DFT results

Q: What does HSE give for AgMg2AlS4 [I-42m]?
A: The calculated band gap is 3.58 eV.

Q: What does HSE give for ZnGaAsS [Pmn21]?
A: The calculated band gap is 1.91 eV.

Q: What does DD-r2SCANH give for zinc-blende MgS?
A: The calculated band gap is 5.70 eV.

Task: estimate the HSE result for Cu2AlBS4 [I-4].
Answer: calculated band gap 3.00 eV

Task: estimate the DD-r2SCANH with spin-orbit coupling result for SbAsSe3 [Pnma].
Answer: calculated band gap 0.83 eV

Task: estimate the HSE result for Ba2UO5 [C2/c].
Answer: calculated band gap 4.09 eV

Q: What does r2SCAN+rVV10 give for AgIn7Te4Se16 [I-4]?
A: The calculated band gap is 0.00 eV.

Task: estimate the an optimally tuned hybrid with spin-orbit coupling result for In3AlP4 [P-43m].
Answer: calculated band gap 2.06 eV
Experiment gives In3AlP4 (alloy, P63mc) a band gap of 2.05 eV (nanostructure, 300 K, cathodoluminescence).

Q: What does DD-RSH-CAM with spin-orbit coupling give for Mg4ZnO5 [C2/m]?
A: The calculated band gap is 7.36 eV.

Q: What does QSGW give for Ga2SbAs [I-42d]?
A: The calculated band gap is 1.30 eV.
Experiment gives GaAs0.5Sb0.5 (alloy, F-43m) a band gap of 0.81 eV.

Q: What does PBE0 give for fergusonite LaNbO4?
A: The calculated band gap is 6.21 eV.
Experimentally, it has an optical gap of 4.35 eV (from a fit that allows for excitons, at an unstated temperature, by diffuse reflectance, on a powder).

Q: What does HSE give for Cr7OsN16 [Pm]?
A: The calculated band gap is 0.00 eV.

Q: What does DD-r2SCANH with spin-orbit coupling give for NaNbN2 [R-3m]?
A: The calculated band gap is 1.92 eV.

Q: What does r2SCAN+rVV10 give for Y2GeSe4 [Fd-3m]?
A: The calculated band gap is 1.29 eV.

Task: estimate the r²SCAN result for CaCeReH6 [F-43m].
Answer: calculated band gap 0.83 eV

Q: What does r²SCAN give for Ta2MnB2 [P4/mbm]?
A: The calculated band gap is 0.00 eV.

Q: What does HSE give for Li2CdCl4 [Imma]?
A: The calculated band gap is 5.17 eV.

Task: estimate the r2SCAN+rVV10 result for TlTe2 [Cmcm].
Answer: calculated band gap 0.00 eV

Q: What does HSE give for CdIn4Sb4Se [R3m]?
A: The calculated band gap is 0.32 eV.

Q: What does r²SCAN give for HoPtIn [P-62m] (remark: 4f levels left out)?
A: The calculated band gap is 0.00 eV.

Q: What does HSE give for cubic RuSe2?
A: The calculated band gap is 1.23 eV.
In experiments on RuSe2 (Pa-3), the band gap is 0.9 eV.

Task: estimate the HSE result for AgCuHgSnSe4 [I-4].
Answer: calculated band gap 0.26 eV

Q: What does HSE give for NH6AsO4 [I-42d]?
A: The calculated band gap is 6.31 eV.

Q: What does HSE give for GdRhTe [F-43m]?
A: The calculated band gap is 0.87 eV.

Task: estimate the r²SCAN result for ScAl3N4 [Amm2].
Answer: calculated band gap 3.37 eV

Q: What does an optimally tuned hybrid with spin-orbit coupling give for Zn2Si2As3P [C2]?
A: The calculated band gap is 1.82 eV.

Task: estimate the QSGW result for TiS3 [P21/m].
Answer: calculated band gap 1.22 eV
In the lab, it shows a band gap of 0.9 eV (77 K, photocurrent spectroscopy).

Q: What does HSE give for Ga16RhSn7O32 [Cm]?
A: The calculated band gap is 2.91 eV.

Task: estimate the r²SCAN result for AlTi15N16 [Im-3m].
Answer: calculated band gap 0.00 eV

Q: What does GW (G0W0@r2SCAN) give for Mg2CdZn2Te5 [I-4m2] (start: r²SCAN)?
A: The calculated band gap is 2.70 eV.

Q: What does GW (G0W0@r2SCAN) give for CaHgO2 [R-3m] (start: r²SCAN)?
A: The calculated band gap is 4.43 eV.

Task: estimate the r²SCAN result for V3Si [P42/n] (treated as non-magnetic).
Answer: calculated band gap 0.00 eV
In experiments on V3Si (phase not stated), the band gap is 0 eV (a metal, no gap).